First-principles data

Ti3Mo5CN7 (space group #8) (+3.6% biaxial strain in the (010) plane) was studied in DFT (PBE), where its length of lattice vector a equals 10.29 Å, its b lattice parameter equals 5.618 Å, its unit cell dimension c equals 5.820 Å, its mass density equals 7.240 g cm⁻³, its mean nearest-neighbour distance equals 2.184 Å and its minimum distance from Ti to its nearest neighbors equals 2.148 Å.
Within PET-OMat-S (machine-learned potential), Pb3S2Te (space group I4/mmm) (remark: without LO-TO splitting) is found to have a maximum zone-center phonon frequency (no LO-TO splitting) of 170 cm⁻¹.
Within DFT (PBE), ordered W0.5Mo0.5O3 (space group #103) is found to have a theoretical band gap of 0.8 eV.
InGaPSb (space group #160) (on the lattice of InGaAsSb) was studied in DFT (PBEsol), where its lowest optical phonon frequency at Γ (imaginary shown as negative) equals 50.75 cm⁻¹.
Within PBE+D3(BJ), TaPtAs2Br2 (space group #6) (+0.5% uniaxial strain along [010]) is found to have a volume per atom of 22 A^3/atom.
Within DFT (PBEsol), MgGa2GeN4 (space group I-4) (remark: without LO-TO splitting) is found to have a maximum zone-center phonon frequency (no LO-TO splitting) of 695 cm⁻¹.
Within HSE06@PBE, cotunnite (PbCl2) (+3.6% biaxial strain in the (010) plane, other dimensions held) is found to have a theoretical lowest direct bandgap of 4.942 eV. As measured, unstrained PbCl2 (orthorhombic, Pnma) has a band gap of 4.86 eV (5 K, from n=1 and n=2 excitons, assumed hydrogenic, exciton series).
Within HSE03, Cs2CuAlCl6 (space group #225) (on the lattice of Cs2CuAlBr6) is found to have a theoretical band gap of 2.5 eV.
Within PBE+U, CrSn9O20 (space group C2/m) is found to have a largest local spin magnetic moment μ_spin of 2.230 μB.
Hf5CN4 (space group I4/mmm) was studied in DFT (PBE), where its volume per atom equals 12 A^3/atom.
Within DFT (PBEsol), a freestanding sheet of NiBrI (remark: doubtful) is found to have a CBM depth below vacuum of 4.7 eV.
BaCd2P2 (space group #164) (-1.6% biaxial strain in the (0001) plane) was studied in DFT (PBE), where its volume per atom equals 26 A^3/atom.
CsLiH4SO5 (space group #8) (+1.5% biaxial strain in the (001) plane) was studied in DFT (PBE), where its length of lattice vector a equals 12.32 Å, its b lattice parameter equals 5.835 Å, its unit cell dimension c equals 4.749 Å, its mass density equals 2.625 g cm⁻³, its mean nearest-neighbour distance equals 1.443 Å and its minimum distance from Li to its nearest neighbors equals 1.960 Å. Measurements on CsLiH4SO5 (Cm) find a = 11.927, b = 5.67, c = 4.828 Å (diffraction structure determination, on the paper's own axes).
Sr2RuNbO6 (space group P4/mmm) was studied in PW91, where its net spin moment equals 0.1 Bohr magnetons per atom.
Within r2SCAN+rVV10, RuCoPtCu (space group #99) (remark: doubtful) is found to have a net spin moment of 0.5 Bohr magnetons per atom.
super-Cmcm InSb (-0.8% uniaxial strain along [001]) was studied in MACE-MPA-0 (machine-learned potential) (remark: doubtful: it relaxed to a cell whose proportions differ from the given one's by over 8%), where its volume per atom equals 29 A^3/atom. Experimentally, unstrained InSb (F-43m) has a volume of 34.12 Å³/atom (diffraction).
Within DFT (PBE), Li3Sb (space group Pm-3m) (remark: doubtful) is found to have an electronic density of states near the Fermi level (within about 0.2 eV) of 0.438 states/eV per atom and a ⟨vF⟩ of 5.794 10⁵ m/s.
Within DFT (r2SCAN), K2Zn6O7 (space group P42/mnm) is found to have an electron effective mass of 0.27 m0.
Within DFT (PBE), ordered Si0.5Sn0.5 (space group #38) is found to have a volume per atom of 22 A^3/atom.
ZnSiN2 (space group #187) (on the lattice of ZnGeN2) was studied in rev-vdW-DF2, where its electronic density of states near the Fermi level (within about 0.2 eV) equals 0.400 states/eV per atom.
ZnNb2Se6 (space group #136) (at 2 GPa) was studied in DFT (PBE), where its electronic density of states near the Fermi level (within about 0.4 eV) equals 0.482 states/eV per atom.
Ti2NbAl9 (space group #12) was studied in MACE-MPA-0 (machine-learned potential), where its ΔEf equals -0.4 eV/atom.
YSc2In2N5 (space group #44) (+2% biaxial strain in the (001) plane) was studied in hybrid DFT (HSE06), where its theoretical lowest direct bandgap equals 2.166 eV.
Within MS2, SnPb2Si3Ge6 (space group #157) (-0.8% biaxial strain in the (0001) plane) is found to have a volume per atom of 25 A^3/atom.
Al3P2As (space group P3m1) (-1.5% uniaxial strain along [0001]) was studied in DFT (PBEsol), where its length of lattice vector a equals 3.931 Å, its unit cell dimension c equals 9.451 Å, its mass density equals 2.860 g cm⁻³, its mean nearest-neighbour distance equals 2.370 Å, its minimum distance from Al to its nearest neighbors equals 2.352 Å and its largest Al–ligand distance in the first coordination shell equals 2.436 Å.
InGaN2 (space group P3m1) (+1.5% biaxial strain in the (10-10) plane) was studied in PET-MAD-S 1.6 (machine-learned potential), where its E_strain equals 5.713 meV/atom and its mean in-plane normal stress in the tension-positive convention equals 4.398 GPa.
Within DFT (PBEsol), a freestanding sheet of FeVSe2Te2 (remark: doubtful) is found to have an electronic density of states near the Fermi level (within about 0.2 eV) of 0.349 states/eV per atom.
Within DFT (PBEsol), ordered W0.375Mo0.625N (space group #12) (+2% uniaxial strain along [001]) is found to have a theoretical band gap of 0.0 eV.
Au3CuSn4 (space group #164) was studied in DFT (PBEsol), where its length of lattice vector a equals 4.279 Å, its unit cell dimension c equals 10.82 Å, its mass density equals 10.93 g cm⁻³, its mean nearest-neighbour distance equals 2.720 Å, its minimum distance from Cu to its nearest neighbors equals 2.588 Å and its largest Cu–ligand distance in the first coordination shell equals 2.744 Å.
CaPbTi2O6 (space group #123) (at 8 GPa) was studied in CHGNet 0.3.0 (machine-learned potential), where its volume per atom equals 12 A^3/atom.
Within DFT (PBE), SrSnS3 (space group #160) (at 3 GPa) is found to have a theoretical band gap of 0.4 eV.
VNbC2 (space group #187) was studied in DFT (PBE), where its mass density equals 6.738 g cm⁻³, its mean nearest-neighbour distance equals 2.137 Å, its length of lattice vector a equals 3.044 Å, its unit cell dimension c equals 10.31 Å and its average nearest-neighbor distance at the 6-coordinate V site equals 2.128 Å.